First-principles data

InAlP2 (P-4m2), +1.6% uniaxial strain along [110] by DFT-PBE -> calculated lowest direct bandgap 1.509 eV; vs observed: In0.5Al0.5P (zincblende random alloy, F-43m): smallest direct gap = 2.6 eV (film, low-temperature optical absorption)
cubic BN (#216) by WC -> calculated lowest direct bandgap 8.855 eV; vs observed: BN (hexagonal (h-BN), P63/mmc): smallest direct gap = 6.4 eV (film, 300 K, photocurrent spectroscopy)
vacancy-ordered double perovskite SnCs2Cl6 (#225), -1% (001) biaxial strain by DFT-r2SCAN -> calculated lowest direct bandgap 3.148 eV; vs observed: unstrained SnCs2Cl6 (Fm-3m): optical gap = 4.53 eV (powder, diffuse reflectance)
marcasite-type OsP2 by B3PW91 -> calculated lowest direct bandgap 2.263 eV